Calculated properties

formula, space group, expt., method, remark, result
monoclinic Fe2OF3, C2/m, -, r2SCAN+U, -, maximum magnetic moment on an individual atom 3.92 Bohr magnetons; saturation magnetic polarisation Js 0.17 T; E(lowest non-FM order) − E(FM) -123 meV per magnetic atom
cubic K2MoTcO6, Fm-3m, -, r2SCAN+U, -, maximum magnetic moment on an individual atom 1.16 Bohr magnetons; saturation magnetic polarisation Js 0.00 T; absolute DOS spin polarization at EF 0.0 %; E(lowest non-FM order) − E(FM) -200 meV per magnetic atom
monoclinic CoVO(AsO4), C2/c, -, r2SCAN+U, -, maximum magnetic moment on an individual atom 2.63 Bohr magnetons; saturation magnetic polarisation Js 0.62 T; E(lowest non-FM order) − E(FM) 2 meV per magnetic atom
monoclinic Mn2VBr6, P2/m, -, r2SCAN+rVV10, -, maximum magnetic moment on an individual atom 4.47 Bohr magnetons; saturation magnetic polarisation Js 0.36 T; E(lowest non-FM order) − E(FM) -14.3 meV per magnetic atom
orthorhombic Cu2ZnTcO6, Cmmm, -, r²SCAN, -, maximum magnetic moment on an individual atom 1.28 Bohr magnetons; saturation magnetic polarisation Js 0.11 T; absolute DOS spin polarization at EF 96 %; E(lowest non-FM order) − E(FM) -46 meV per magnetic atom
cubic Fe3Ge, Pm-3m, "ordered moment = 2.2 μB (for Fe, by magnetisation measurements), saturation moment per atom = 1.65 μB (cubic L1_2 (ε1), 0 K)", r²SCAN, -, maximum magnetic moment on an individual atom 2.73 Bohr magnetons; saturation magnetic polarisation Js 1.85 T; absolute DOS spin polarization at EF 19 %; E(lowest non-FM order) − E(FM) 157 meV per magnetic atom
tetragonal KTiF4, P4/mmm, -, r2SCAN+U, -, maximum magnetic moment on an individual atom 0.70 Bohr magnetons; saturation magnetic polarisation Js 0.00 T; E(lowest non-FM order) − E(FM) -26.1 meV per magnetic atom
tetragonal Cs2AgAuF6, P4/mmm, -, r2SCAN+rVV10, the magnetic order is undecided, maximum magnetic moment on an individual atom 0.46 Bohr magnetons; saturation magnetic polarisation Js 0.00 T; absolute DOS spin polarization at EF 0.0 %; E(lowest non-FM order) − E(FM) -1.3 meV per magnetic atom
monoclinic LiCaCoF6, C2/c, -, r2SCAN+U, the magnetic order is undecided, maximum magnetic moment on an individual atom 3.16 Bohr magnetons; saturation magnetic polarisation Js 0.00 T; E(lowest non-FM order) − E(FM) 0.0 meV per magnetic atom
cubic Ti3SnH, Pm-3m, -, r²SCAN, the magnetic order is undecided, maximum magnetic moment on an individual atom 0.26 Bohr magnetons; saturation magnetic polarisation Js 0.00 T; absolute DOS spin polarization at EF 0.0 %; E(lowest non-FM order) − E(FM) -3 meV per magnetic atom
HgMnWBr7, C2, -, r2SCAN+U+rVV10, -, maximum magnetic moment on an individual atom 4.52 Bohr magnetons; saturation magnetic polarisation Js 0.19 T; E(lowest non-FM order) − E(FM) -175 meV per magnetic atom
wurtzite-derived MnGeN2, -, "ordered moment = 3.5 μB (for Mn, 298 K)", r²SCAN, -, maximum magnetic moment on an individual atom 3.86 Bohr magnetons; saturation magnetic polarisation Js 0.00 T; E(lowest non-FM order) − E(FM) -224.1 meV per magnetic atom
orthorhombic Ti3Mn2Si3, Cmcm, -, r²SCAN, -, maximum magnetic moment on an individual atom 2.51 Bohr magnetons; saturation magnetic polarisation Js 0.00 T; absolute DOS spin polarization at EF 0.0 %; E(lowest non-FM order) − E(FM) -18 meV per magnetic atom
Gd2S3, Pnma, -, HSE, -, maximum magnetic moment on an individual atom 7.00 Bohr magnetons; saturation magnetic polarisation Js 0.00 T; E(lowest non-FM order) − E(FM) -1 meV per magnetic atom
triclinic K8Ni2Mo3O16, P1, -, r2SCAN+U, the magnetic order is undecided, maximum magnetic moment on an individual atom 0.83 Bohr magnetons; saturation magnetic polarisation Js 0.04 T; E(lowest non-FM order) − E(FM) 0.0 meV per magnetic atom
Co2Cr3O12, C222, -, r2SCAN+U, -, maximum magnetic moment on an individual atom 2.94 Bohr magnetons; saturation magnetic polarisation Js 0.00 T; E(lowest non-FM order) − E(FM) -16 meV per magnetic atom